Calculated properties

[HSE03] AsSe3Tl3 (No. 160): calculated Eg^dir = 1.281 eV [observed: band gap 1.3 eV]
[HSE] Tl2HfCl2Br4 (C2/m): calculated Eg^dir = 4.288 eV
[HSE] BiCdLi2MgSb (No. 25), shear strain of +3.6% between the [001] and [100] directions: calculated Eg^dir = 0.869 eV, energy relative to the unstrained structure = 2.903 meV atom⁻¹, shear stress σs = 1.017 GPa
[r²SCAN+rVV10] Al2CaO8Si2 (No. 147): calculated Eg^dir = 5.640 eV
[r²SCAN] KBrCl2 (R-3m): calculated Eg^dir = 2.774 eV
[GGA-PBEsol] MgSTe3Zn3 (No. 160), cell parameters taken from CdZn3STe3: calculated Eg^dir = 1.100 eV
[HSE] chalcopyrite CuGaS2 (No. 122), uniaxial strain ε = -2% along [110]: calculated Eg^dir = 2.184 eV, energy relative to the unstrained structure = 2.438 meV atom⁻¹, uniaxial stress (tension positive) = -2.060 GPa [observed: unstrained CuGaS2 (I-42d): band gap 2.43 eV]
[LC-ωPBE] HfSnPtS6 (hafnium tin platinum sulfide) (No. 156): calculated Eg^dir = 6.869 eV
[LDA+U] Br4CaCs2I2Sr (No. 139): calculated Eg^dir = 3.703 eV
[HSE] K2Na2TiTe4 (potassium sodium titanium telluride) (No. 21): calculated Eg^dir = 2.195 eV
[HSE] CaGeO3 perovskite (No. 62), uniaxial strain ε = +1% along [001]: calculated Eg^dir = 3.899 eV
[WC] AgIO2Sr2 (No. 166), cell parameters taken from Sr2AgO2Br: calculated Eg^dir = 2.896 eV
[HSE] In4AlP3Sb2 (Imm2), at 4 GPa: calculated Eg^dir = 0.983 eV
[HSE03] CaHMgP (No. 166), (11-20) plane strained biaxially by +1%: calculated Eg^dir = 2.924 eV, energy relative to the unstrained structure = 1.218 meV atom⁻¹, average in-plane stress (tensile positive) = 1.033 GPa
[r²SCAN+D3(BJ)-ATM] GeO4Ti (No. 13): calculated Eg^dir = 3.027 eV
[DD-r²SCANH] K3SeTaTe3 (No. 160), uniaxial strain ε = +2.4% along [1-100]: calculated Eg^dir = 2.754 eV
[GGA-PBEsol] RbScTe2 (rubidium scandium telluride) (No. 194), cell parameters taken from RbYTe2: calculated Eg^dir = 1.392 eV
[HSE] TlScF6 (R-3), +2.4% uniaxial strain along [0001]: calculated Eg^dir = 6.248 eV
[sX-LDA] H (P63/mmc), at 4 GPa: calculated Eg^dir = 7.927 eV [observed: H2 (solid, P63/mmc) at ambient pressure: band gap 15.0 eV (solid molecular hydrogen)]
[r²SCAN+D3(BJ)-ATM] AsB2P (No. 115): calculated Eg^dir = 1.481 eV
[DD-r²SCANH] Sn3H12GaN (R3m): calculated Eg^dir = 6.494 eV
[GGA-PBEsol] GaN (gallium nitride), +2% equibiaxial strain in (10-10), other strain components zero: calculated Eg^dir = 1.539 eV [observed: unstrained GaN (wurtzite, P63mc): band gap 3.4 eV (optical)]
[r²SCAN] Fr4CuBr3 (francium copper bromide) (No. 65): calculated Eg^dir = 2.566 eV
[HSE] GeLi2S2Se2Sn (No. 42): calculated Eg^dir = 2.146 eV
[LDA] B2NP (No. 115), +2.4% equibiaxial strain in (110), other strain components zero: calculated Eg^dir = 1.093 eV
[HSE] B3N2P (I-4m2), +1.5% biaxial strain in the (110) plane: calculated Eg^dir = 2.666 eV
[rev-vdW-DF2] AsGaS4 (No. 82), pressure: 4.5 GPa: calculated Eg^dir = 1.534 eV
[LDA] InAlP2 (P3m1), -0.75% uniaxial strain along [0001]: calculated Eg^dir = 1.581 eV [observed: Al0.5In0.5P (alloy, F-43m): smallest direct gap 2.61 eV (film, 6e+17 carriers per cm³, p-type cladding layer in laser structure, photoreflectance)]
[r²SCAN+D3(BJ)-ATM] Bi2Cl2STe (No. 156), uniaxial strain ε = +2% along [0001]: calculated Eg^dir = 1.332 eV
[DD-r²SCANH] YAgSe2 (yttrium silver selenide) (No. 19): calculated Eg^dir = 2.333 eV
[HISS+SOC] Li2CaI4 (Cmmm): calculated Eg^dir = 4.954 eV
[r²SCAN+D3(BJ)] BS (Fmm2): calculated Eg^dir = 3.404 eV